DFT results

r²SCAN+D3(BJ) run on monoclinic BiSbSeTe2 (P2/m) finished: volume = 32.2 Å³ per atom
optB88-vdW run on monoclinic HfNb2TiC4(010) surface (C2/m), 7.9 Å film finished: density of states within about 0.2 eV of the Fermi level = 0.331 states/eV per atom
GGA-PBEsol run on tetragonal BaPd2PSb (P4mm) finished: volume = 22.5 Å³ per atom
HSE run on Ge5Si (P3m1), (11-20) surface, 6.0 Å film, hydrogen-capped finished: electron affinity = 3.13 eV
SevenNet-0 (machine-learned potential) run on monoclinic Sc2Sb2Se3Te3 (Pm) finished: elastic Debye temperature = 114.1 K
HSE06@PBE run on AlBN2, (11-20)-oriented film, about 9 Å thick ({110} on the underlying cubic axes), with As for the outermost N finished: ionization energy = 5.91 eV
GGA-PBEsol run on orthorhombic TiVO4(100) surface (Cmmm), 12.8 Å film finished: work function = 5.55 eV
DFT-LDA run on CaF2-type PtAl2, point defect Al_Pt^{0}, 48-atom cell, Al-rich (remark: doubtful: it includes the strain energy of another functional's geometry) finished: formation energy = -0.05 eV
GFN1-xTB (tight binding) run on orthorhombic TaWMo2Se8 (Pmm2), point defect V_Se^{0} (next to 2 Mo and 1 Ta), 24-atom cell finished: density of states within about 0.4 eV of the Fermi level = 0.221 states/eV per atom
r²SCAN run on trigonal MgMnMo2N4 (P-3m1), point defect Cu_Mg, 1 in 4 finished: density of states within about 0.4 eV of the Fermi level = 0.277 states/eV per atom, spin polarisation near the Fermi level = -4.59 %, largest spin moment on one atom = 2.495 μB
GGA-PBE run on orthorhombic TiMo4(010) surface (Fmmm), 6.8 Å film finished: mean distance to the nearest neighbour = 2.689 Å, distance between the film's outermost nuclei = 4.622 Å, shortest distance between two atoms = 2.670 Å
PET-MAD-S 1.6+D3(BJ) (machine-learned potential) run on tetragonal Sc2InN3(110) surface (I4/mmm), 4.5 Å film finished: surface energy = 1.43 J/m²
DFT-LDA run on r-BN (R3m) finished: volume = 8.6 Å³ per atom; vs measured: BN (F-43m): volume 5.91 Å³/atom (diffraction)
GGA-PBEsol run on trigonal WSiC2 (P3m1), point defect P_C (next to 4 Si), under -0.5% of biaxial strain in the (0001) plane (on the ordered crystal's own axes), 1 in 16 finished: lattice constant a = 3.077 Å, lattice constant c = 11.29 Å, mean distance from the doped site to its 4 nearest neighbours = 2.183 Å, change in volume per atom = 1.548 %
PET-OMAD-S (machine-learned potential) run on fluorite-type NiSi2, point defect V_Ni^{0}, 24-atom cell, Si-rich (remark: doubtful) finished: formation energy = 0.96 eV
GGA-PBE run on rhombohedral ScInAl2O6 (R3) finished: formation energy = -2.70 eV per atom
GGA-PBEsol run on 211 MAX phase Nb2AlC, point defect Zn_Al, 1 in 8 finished: density of states within about 0.4 eV of the Fermi level = 0.374 states/eV per atom
GGA-PBE run on NaAgCo2O4 (C2/m) (remark: doubtful) finished: hole mass (harmonic mean over directions) = 3.473 m_e
PBE0@PBE run on trigonal AlBCO (P3m1) finished: computed smallest direct gap = 3.618 eV
GGA-PBE run on WTaSi4 (Cmmm) finished: density of states within about 0.2 eV of the Fermi level = 0.238 states/eV per atom
r²SCAN run on monoclinic KTlO (C2/m) finished: volume = 23.5 Å³ per atom; vs measured: volume 23.41 Å³/atom (diffraction)
GGA-PBE run on trigonal In5GaP6 (P31m) finished: formation energy = -0.25 eV per atom
GGA-PBEsol run on orthorhombic Ni2GeSi (Pmm2) finished: density of states within about 0.2 eV of the Fermi level = 0.323 states/eV per atom, mean Fermi velocity = 5.720 10⁵ m/s
r²SCAN run on PtPdNi2 (Pmmm) finished: density of states within about 0.2 eV of the Fermi level = 1.161 states/eV per atom, spin polarisation near the Fermi level = -70.81 %, largest spin moment on one atom = 0.989 μB